Computed values

We ran r2SCAN on Ta2Ru5GaB2 in P4/mbm and found that its volume is 13 Å³ per atom.
When Mg6In5Sn in Immm is calculated with r2SCAN, the volume is 23 Å³ per atom.
We ran r2SCAN+U on Np1 O6 Se2 in P21/c, No. 14 and found that its volume is 15 Å³ per atom. As measured, it has a volume of 14.45 Å³/atom (296 K, diffraction).
We ran r2SCAN on As4 Cr1 V2 in C2/m, No. 12 and found that its volume is 17 Å³ per atom.
When O4 Pb1 Pt2 in P-1, No. 2 is calculated with r2SCAN, the volume is 13 Å³ per atom.
When Al2 Fe3 La1 in P6/mmm, No. 191 is calculated with r2SCAN, the volume is 17 Å³ per atom.
We ran r2SCAN on Ge1 Ru1 Ti1 in Ima2, No. 46 and found that its volume is 15 Å³ per atom.
We ran r2SCAN+rVV10 on Ag1 Cl1 Hg1 Se1 in Pbam, No. 55 and found that its volume is 26 Å³ per atom.
We ran r2SCAN+U on Bi1 Fe1 Ir1 O6 in P-31c, No. 163 and found that its volume is 12 Å³ per atom.
We ran r2SCAN on La1 Rh1 Sn5 in P4/mmm, No. 123 and found that its volume is 25 Å³ per atom.
When Ag1 Ba1 Cl1 Te1 in P4/nmm, No. 129 is calculated with r2SCAN+rVV10, the volume is 29 Å³ per atom.
We ran r2SCAN on AuCu3-type YIn3 in Pm-3m, No. 221 and found that its volume is 25 Å³ per atom. When it is measured, the volume is 24.33 Å³/atom (diffraction).
We ran r2SCAN+U on O10 Pu4 Zr1 in R-3m, No. 166 and found that its volume is 13 Å³ per atom.
We ran r2SCAN+rVV10 on Cl6 K1 Rb1 Ru1 in P312, No. 149 and found that its volume is 32 Å³ per atom.
We ran r2SCAN on Cs3 F12 Sr4 in Im-3, No. 204 and found that its volume is 23 Å³ per atom.
We ran r2SCAN on Ag4 Al1 F7 in C2/m, No. 12 and found that its volume is 14 Å³ per atom.
We ran r2SCAN+rVV10 on Cu1 N2 O6 in P-1, No. 2 and found that its volume is 10 Å³ per atom. Experiment gives Cu1 N2 O6 (Pmn21) a volume of 12.92 Å³/atom (diffraction).
We ran r2SCAN on MoNi3P2 in Pmc21 and found that its volume is 12 Å³ per atom.
We ran r2SCAN on Mo2Rh6Pt in C2/m and found that its volume is 14 Å³ per atom.
We ran r2SCAN on Al3 Sc5 in P4/mmm, No. 123 and found that its volume is 21 Å³ per atom.
We ran r2SCAN on Sb1 Sc2 Se1 in P-6m2, No. 187 and found that its volume is 23 Å³ per atom.
When Al1 Pd4 Sn2 Sr1 in R-3m, No. 166 is calculated with r2SCAN, the volume is 20 Å³ per atom.
When Br1 H1 Hf1 Se1 in R3m, No. 160 is calculated with r2SCAN+rVV10, the volume is 19 Å³ per atom.
When Ag2 Pd5 Ti1 in I4/mmm, No. 139 is calculated with r2SCAN, the volume is 15 Å³ per atom.